PET-OMat-S (machine-learned potential) predicts that a neutral Br vacancy in Ba2AuO2Br [R-3m] (24-atom cell, from the pure elements) has a formation enthalpy of 3.6 eV.
r2SCAN+SOC gives a neutral Zr vacancy in ZrGa2Al [I-4m2] (36-atom cell, from the pure elements) a formation enthalpy of 3.2 eV.
r²SCAN gives Hf2Ti2Ni4SiGe3 [Cm, #8] an orientationally averaged effective hole mass (harmonic average) of 0.679 m0 and a formation energy referenced to the R3m phases of HfTiNi2Si2 and HfTiNi2Ge2 of 2.779 meV atom⁻¹.
GGA-PBEsol predicts that Rb2BaCd2Se2S2 [Cm, #8] has a mean atomic volume of 31 A^3/atom.
rev-vdW-DF2 gives Sb-site Hf in Bi2Sb2STe5 [P-1, #2] (1 out of 6) a calculated largest energy gap near the Fermi level of 0.381 eV and a calculated highest occupied to lowest unoccupied eigenvalue gap of 0.000 eV.
HSE predicts that the (001) surface plane of SrMgAg [Pnma, #62] (8.8 Å thin film) (remark: doubtful: it includes the strain energy of another functional's geometry) has a surface energy per unit area of 0.6 J/m².
SevenNet-l3i5 (machine-learned potential) gives NbPtGe [P-6m2] an elastic stiffness constant C44 of 38.68 GPa, a VRH Poisson's ratio of 0.461, an isotropic aggregate VP of 4.086 km/s, a shear sound speed (polycrystalline) of 1.100 km/s and a Debye temperature from elastic wave velocities of 146.6 K.
r²SCAN predicts that a neutral Zr vacancy (next to 2 Ge and 4 Si) in Zr3GeSi [C2/m, #12] (30-atom host supercell) has a N(E) within ~0.4 eV of EF of 0.683 states/eV per atom.
GGA-PBEsol gives the (100) surface plane of CeNi2Ge2 [I4/mmm, #139] (4.1 Å thin film) an average nearest-neighbor distance of 2.384 Å, a separation of the film's two opposite outermost atomic planes of 2.662 Å and a minimum interatomic distance of 2.324 Å.
PET-OMat-S (machine-learned potential) predicts that Cd substituting for Au in CaPdAuAg [I-4m2] (1 in 8) has an energy of substitution of 0.5 eV.
DFT-LDA predicts that the (10-10) surface plane of Rh3Sn [P63/mmc, #194] (9.6 Å thin film) has a WF of 4.9 eV.
DFT-LDA predicts that a neutral Fe vacancy in Fe2Al3 [I4/mmm] (25-atom cell, Fe-rich) (remark: doubtful: it includes the strain energy of another functional's geometry) has a formation enthalpy of 1.4 eV.
HSE gives CaIn2PbCl6 [R3, #146] a calculated largest energy gap near the Fermi level of 4.232 eV and a calculated highest occupied to lowest unoccupied eigenvalue gap of 4.232 eV.
r²SCAN gives the (10-10) surface plane of hafnium nitride [P63/mmc, #194] (5.4 Å thin film) a surface energy per unit area of 2.1 J/m².
DFT-LDA gives Ga-site Li (10-fold site) in BaZn2Ga6 [P4/mmm, #123] (1 out of 24) a N(E) within ~0.4 eV of EF of 0.328 states/eV per atom.
RS-DDH predicts that a neutral O vacancy (site 2 of 3) in BaSnNb2O8 [P-1, #2] (36-atom host supercell) has a calculated largest energy gap near the Fermi level of 3.558 eV and a calculated highest occupied to lowest unoccupied eigenvalue gap of 3.417 eV.
rVV10 predicts that an ultrathin sheet of GeSbTe [Pnna, #52] (1 ML) has a valence band maximum below the vacuum level of 5.1 eV.
MS1 gives S substituting for N (site 2 of 3) in Hf3Zr2TiN6 [P-3m1] (1 in 24) (remark: doubtful: it includes the strain energy of another functional's geometry) an energy of substitution of 2.7 eV.
GGA-PBEsol gives the (110) surface plane of Rb2MgCdF6 [Fm-3m, #225] (9.0 Å thin film) a valence band maximum below the vacuum level of 7.0 eV.
r2SCAN+rVV10 predicts that Zn2HfO4 [Pbam, #55] (remark: doubtful: it includes the strain energy of another functional's geometry) has an E_f of -2.6 eV atom⁻¹.
GAM predicts that Ge substituting for P in LaPS [Pnma] (1 in 8) (remark: doubtful: it includes the strain energy of another functional's geometry) has an energy of substitution of 0.9 eV.
GGA-PBEsol predicts that Nb10C7 [C2/m, #12] has an a-axis lattice constant of 5.425 Å, a unit-cell edge length b of 15.53 Å, a unit-cell parameter c of 5.439 Å, a mass density of 7.793 g cm⁻³, an average nearest-neighbor distance of 2.139 Å and a lattice parameter β (conventional cell) of 109.6 deg.
GGA-PBEsol predicts that the (101) surface of Mg2GeSe4 [I-42m] (5.2 Å film) has a CBM depth below vacuum of 4.0 eV.
DFT-LDA predicts that Ti7VC4 [R3m, #160] has a N(E) within ~0.4 eV of EF of 0.658 states/eV per atom.
DFT-LDA gives an ultrathin sheet of hafnium ditelluride [R-3m, #166] (2 monolayers) a N(E) within ~0.2 eV of EF of 0.261 states/eV per atom.
r²SCAN predicts that Cr-site Zr in AlB2-type chromium diboride (1 out of 8) has an a-axis lattice constant of 3.004 Å, a unit-cell parameter c of 3.148 Å, a doped-site bond distance d_avg, averaged over the 12 nearest neighbours of 2.404 Å and a volumetric strain based on volume per atom of 4.731 %.
GGA-PBEsol gives a neutral Pt vacancy (11-fold site) in Pt5AlSn [P4/mmm] (28-atom cell, from the pure elements) a formation enthalpy of 1.4 eV.
PBEsol+DMFT predicts that Sr-site Nb in cubic strontium ferrate(IV) (1 out of 8) has a largest persistent d-electron local moment in the paramagnet of 4.188 Bohr magnetons and an instantaneous d-shell moment (maximum over sites) of 4.290 Bohr magnetons.
r2SCAN+D3(BJ)-ATM predicts that an ultrathin sheet of silicon monotelluride has a CBM depth below vacuum of 3.9 eV.
DD-r2SCANH gives boron nitride [P-6m2, #187] a calculated VBM–CBM gap of 6.7 eV. In the lab, it shows an optical gap of 6.04 eV (deep-UV cryogenic micro-photoluminescence of the exciton).
GGA-PBEsol predicts that the (0001) surface of Ni3In [P63/mmc] (8.3 Å film) has a surface energy per unit area of 1.8 J/m².
HSE predicts that Be2Si2AsP3 [C2, #5] has a Debye temperature from elastic wave velocities of 638.6 K.